Computed values

We ran DFT (LDA) on Mg2AlSi2 in Immm (+0.8% uniaxial strain along [010]) and found that its volume is 18 Å³ per atom.
When Ta5Cr4Mo in P4/mmm is calculated with DFT (r2SCAN), the volume is 15 Å³ per atom.
When CO₂ (carbon dioxide) in No. 60 is calculated with HSE06+D3, the volume is 16 Å³ per atom. As measured, CO2 (Pa-3) has a volume of 14.82 Å³/atom (150 K, diffraction).
When YbPt in No. 221 (biaxially strained by +2.4% in the (111) plane) is calculated with DFT (r2SCAN) (remark: doubtful), the volume is 21 Å³ per atom. Experiment gives unstrained YbPt (Pnma) a volume of 20.63 Å³/atom (diffraction).